| Crystal | Space group | Case | Functional | Result | measured |
|---|---|---|---|---|---|
| Bi5InBa2 | I4mm | -1.2% uniaxial strain along [110] | PBEsol | a 7.056 angstrom; c-axis length 10.36 angstrom; D_calc 9.237 g cm⁻³; mean nearest-neighbor separation 3.389 angstrom; minimum first-shell distance around Ba 3.529 angstrom; maximum first-shell Ba–neighbour separation r_max 3.622 angstrom | - |
| Ru3Nb | I4/mmm | -1.2% uniaxial strain along [001] | r2SCAN | a 3.877 angstrom; c-axis length 7.738 angstrom; D_calc 11.31 g cm⁻³; mean nearest-neighbor separation 2.739 angstrom; minimum first-shell distance around Nb 2.739 angstrom; maximum first-shell Nb–neighbour separation r_max 2.741 angstrom | - |
| VHf2TiO8 | C222 | -1% biaxial strain in the (100) plane | r2SCAN | a 5.532 angstrom; b 9.937 angstrom; c-axis length 5.447 angstrom; D_calc 6.475 g cm⁻³; mean nearest-neighbor separation 1.957 angstrom; out-of-plane strain normal to (100) 1.412 % | - |
| Pd3Au2Al | Cmmm | - | r2SCAN | a 4.169 angstrom; b 12.48 angstrom; c-axis length 7.174 angstrom; D_calc 13.17 g cm⁻³; mean nearest-neighbor separation 2.669 angstrom; minimum first-shell distance around Pd 2.614 angstrom | - |
| WSbBi | I4/mmm | - | r2SCAN+rVV10 | a 3.241 angstrom; c-axis length 29.33 angstrom; D_calc 11.09 g cm⁻³; mean nearest-neighbor separation 2.877 angstrom; minimum first-shell distance around Sb 2.939 angstrom; maximum first-shell Sb–neighbour separation r_max 3.241 angstrom | - |
| ZrTiFe2Ir2Ga2 | P-4m2 | P-4m2 order with 100% unlike pairs | r2SCAN | a 4.288 angstrom; c-axis length 6.098 angstrom; D_calc 11.47 g cm⁻³; mean nearest-neighbor separation 2.611 angstrom | - |
| ordered Al0.75Ga0.25O | C2 | +1% biaxial strain in the (001) plane | HSE06 | a 5.046 angstrom; b 8.373 angstrom; c-axis length 4.993 angstrom; D_calc 3.407 g cm⁻³; mean nearest-neighbor separation 1.895 angstrom; minimum first-shell distance around Al 1.855 angstrom | - |
| PtNi3Rh4Ge4 | P-43m | at 6 GPa | r2SCAN | a 5.560 angstrom; D_calc 10.37 g cm⁻³; mean nearest-neighbor separation 2.393 angstrom; minimum first-shell distance around Pt 2.453 angstrom; maximum first-shell Pt–neighbour separation r_max 2.453 angstrom; ΔV/V_0 -2.917 % | - |
| CoZr2Ge2 | C2/m | at 10 GPa | r2SCAN | a 9.714 angstrom; b 3.889 angstrom; c-axis length 9.437 angstrom; D_calc 8.115 g cm⁻³; mean nearest-neighbor separation 2.461 angstrom; minimum first-shell distance around Co 2.264 angstrom | - |
| sulfur (S) | P21/c | -3.6% biaxial strain in the (100) plane | r2SCAN+D3(BJ) | a 10.07 angstrom; b 7.420 angstrom; c-axis length 8.990 angstrom; D_calc 2.260 g cm⁻³; mean nearest-neighbor separation 2.002 angstrom; minimum first-shell distance around S 1.974 angstrom | S (P21/c): a = 9.68, b = 7.641, c = 9.409 Å (163 K, X-ray structure analysis, on the paper's own axes); unstrained S (monoclinic, P21/c): density 2 g/cm³ (298 K) |
| SrCF | C2/m | -3% biaxial strain in the (001) plane | HSE06 | a 7.005 angstrom; b 3.988 angstrom; c-axis length 7.445 angstrom; D_calc 3.804 g cm⁻³; mean nearest-neighbor separation 2.066 angstrom; minimum first-shell distance around C 1.246 angstrom | - |
| Sn3Ti2S5Se5 | Cm | +3% biaxial strain in the (001) plane | r2SCAN+D3(BJ) | a 32.69 angstrom; b 3.753 angstrom; c-axis length 5.882 angstrom; D_calc 4.634 g cm⁻³; mean nearest-neighbor separation 2.549 angstrom; minimum first-shell distance around Ti 2.335 angstrom | - |